First-principles data

CrB-type GeY in Cmcm, orthorhombic; GGA-PBE; unit cell dimension a 4.286 Å; unit-cell parameter b 10.76 Å; lattice constant c 3.967 Å; density ρ 5.867 g/cm^3; mean nearest-neighbour distance 2.837 Å; closest atom–atom distance 2.699 Å; vs measured: a = 4.262, b = 10.694, c = 3.941 Å (powder, diffraction, on the paper's own axes)
cubic dimagnesium germanide, (111) face, 7.4 Å film; PET-MAD-S 1.6+D3(BJ) (machine-learned potential); surface energy σ 0.85 J m-2
AlGa$_{3}$N$_{3}$P in Cm, monoclinic, (010) face, 6.7 Å film; r2SCAN+rVV10; electron affinity (EA) 3.56 eV
AlGaO$_{3}$ in R3c, rhombohedral, (11$\bar{2}$0) face, 9.8 Å film; GGA-PBEsol; electron affinity (EA) 4.83 eV